Calculated properties

Within WC, intermetallic Ni2CuAl [I4/mmm] is found to have a formation energy per atom of -0.4 eV/atom. When Ni2CuAl (alloy, Pm-3m) is measured, the formation enthalpy is -155.6 kJ/mol (high-temperature direct reaction calorimetry).